Benchmark for NaBaGaS3 (Pnma)

### Volume
| source | value | notes |
|---|---|---|
| HSE06 hybrid DFT | 25.39 Å³/atom | calculated |
| r2SCAN meta-GGA | 25.21 Å³/atom | calculated |
| expt. | 24.86 Å³/atom | 296 K, diffraction |